compound, space group, system, method, cell volume per atom [Å³/atom], lab value
sodium chloride (NaCl), R3m, -, DFT-r2SCAN, 29.0, "NaCl (Fm-3m): volume = 22.43 Å³/atom (298 K, diffraction)"
TiMnAu6, P4/mmm, -, BEEF-vdW, 18.2, -
MoPt2Se5Te, P3m1, -, r2SCAN+rVV10, 22.4, -
Fe3Sn, P63/mmc, spin-parallel state, SOGGA, 13.1, Fe3Sn (P63/mmc): volume = 13.98 Å³/atom (diffraction)
LaMoO4, I41/a, -, DFT-PBEsol, 13.9, -
CuNb, Pm-3m, -, PET-OMat-S (machine-learned potential), 15.3, -
Sc8AsPBi6, Immm, "(100) biaxial strain, ε = -0.5%", BEEF-vdW, 25.6, -
MnFeGe, Pmmn, "(001) biaxial strain, ε = +0.8%", DFT (LDA), 12.2, -
LaB4C4, P-6m2, -, DFT-r2SCAN, 13.0, -
MgCdTe2, P4/mmm, -, DFT-PBEsol, 26.5, -
Sn3HgZn3S7, R3m, -, DFT-PBEsol, 24.9, -
YSc2In2N5, R3m, uniaxial strain ε = +1.5% along [0001], DFT-PBEsol, 12.5, -